Computed values

ScTaO4 (scandium tantalate) (space group Cmmm) | WC | theoretical band gap 2.5 eV
Sn2CSi5 (space group Cmm2) | DFT (PBEsol) | theoretical band gap 0.0 eV
wurtzite gallium antimonide, (0001) plane strained biaxially by +1% | vdW-DF-C09 | theoretical band gap 0.0 eV [lab value: GaSb (P63mc): band gap = 0.84 eV (nanostructure, monochromated valence EELS onset)]
TiSiC2 (space group P63mc), at a pressure of 8 GPa | WC | theoretical band gap 0.9 eV
1T-hafnium disulfide | HSE06 hybrid DFT | theoretical band gap 1.6 eV [lab value: band gap = 2.0 eV (indirect)]
Zn2SeTe (space group P3m1) | HSE06@PBE | theoretical band gap 1.3 eV [lab value: ZnSe0.5Te0.5 (alloy, F-43m): band gap = 2.12 eV]
zincblende zinc oxide | PBEsol+U | theoretical band gap 1.2 eV [lab value: band gap = 3.27 eV (zinc blende)]
InGaSeTe (space group Cm), (100) plane strained biaxially by -0.75% | PBE+D3(BJ) | theoretical band gap 0.3 eV
Nb2O5 (space group Cmmm), +2% uniaxial strain along [001] | DFT (PBEsol) | theoretical band gap 1.5 eV [lab value: unstrained Nb2O5 (amorphous): band gap = 3.4 eV]
Pb2TiSnO6 (space group Pmm2) | PBEsol+U | theoretical band gap 1.8 eV
InF3 (indium fluoride) (space group Pm-3m) | HSE06 hybrid DFT | theoretical band gap 5.9 eV [lab value: InF3 (R-3c): band gap = 8.2 eV]
Sc2AlN3 (space group P-3m1) | DFT-LDA | theoretical band gap 0.2 eV
Rb2Te (space group P63/mmc), at 1.5 GPa | HSE06 hybrid DFT | theoretical band gap 2.8 eV [lab value: Rb2Te (phase not stated) at ambient pressure: band gap = 3.3 eV]
SrSc2TiO6 (space group P4/mmm) | HSE06 hybrid DFT (remark: doubtful: the step to a band edge, which was taken from another method's bands, may not hold here) | theoretical band gap 0.9 eV
Ag3Bi2SbTe6 (space group P-3m1) | LDA (VWN) | theoretical band gap 0.0 eV
NbTe2 (niobium ditelluride) (space group R3m), at the lattice parameters of MoTe2 | RPBE | theoretical band gap 0.0 eV [lab value: unstrained NbTe2 (C2/m): band gap = 0 eV (a metal, no gap)]
GaScO3 (space group C2/m), at the lattice parameters of GaAlO3 | optB88-vdW | theoretical band gap 3.7 eV
MgZnGa4O8 (space group F-43m), (110) plane strained biaxially by +2.4% | PBEsol+D3(BJ) | theoretical band gap 2.2 eV [lab value: unstrained Zn0.5Mg0.5Ga2O4 (alloy, spinel, Fd-3m): band gap = 4.75 eV (single crystal)]
zinc-blende BeS (space group F-43m) | HSE06 hybrid DFT | theoretical band gap 4.1 eV [lab value: band gap = 5.5 eV]
AlCu (space group P21/m) | DFT (PBEsol) | theoretical band gap 0.0 eV [lab value: AlCu (body-centered orthorhombic): band gap = 0 eV (metallic, no gap)]
CaRuO3 (calcium ruthenium trioxide) (space group Pm-3m), at the lattice parameters of SrRuO3 | HSE06 hybrid DFT | theoretical band gap 0.0 eV [lab value: unstrained CaRuO3 (Pnma): band gap = 0 eV (a metal, no gap)]
Ge2SSe (space group Amm2) | rev-vdW-DF2 | theoretical band gap 0.5 eV [lab value: Ge2SSe (alloy, Pnma): band gap = 1.28 eV (optical absorption)]
MgPbS2 (space group Pmmn), [100] axis strained uniaxially by -2% | DFT (PBEsol) | theoretical band gap 0.9 eV
SnGeSi2O8 (space group P2/m), -0.75% biaxial strain in the (001) plane | DFT (PBEsol) | theoretical band gap 2.5 eV
Ga3Ni3P4Cl4 (space group Imm2), on the lattice of Fe3Ni3P4Cl4 | DFT (PBE) | theoretical band gap 0.0 eV
HfTaSi2 (space group R-3m), -2% uniaxial strain along [11-20] | LDA (VWN) | theoretical band gap 0.0 eV
BaSrHfTiO6 (space group Pmmm), -1% biaxial strain in the (100) plane | DFT (PBEsol) | theoretical band gap 2.4 eV
AgBiO2 (space group P4mm) | r2SCAN meta-GGA | theoretical band gap 0.3 eV
S (sulfur) (space group P3121), at a pressure of 1.5 GPa | HSE06 hybrid DFT | theoretical band gap 2.3 eV [lab value: S (Fddd) at ambient pressure: band gap = 2.65 eV (direct)]
InBSBr4 (space group F-43m) | r2SCAN meta-GGA | theoretical band gap 0.0 eV
BN (space group P63/mmc), +2% biaxial strain in the (0001) plane, other dimensions held | GFN1-xTB (tight binding) | theoretical band gap 3.2 eV [lab value: unstrained BN (hexagonal, P63/mmc): band gap = 6.5 eV (approximate)]
Th2N2BrCl (space group P21/m), (001) plane strained biaxially by -3% | PBE0 | theoretical band gap 4.2 eV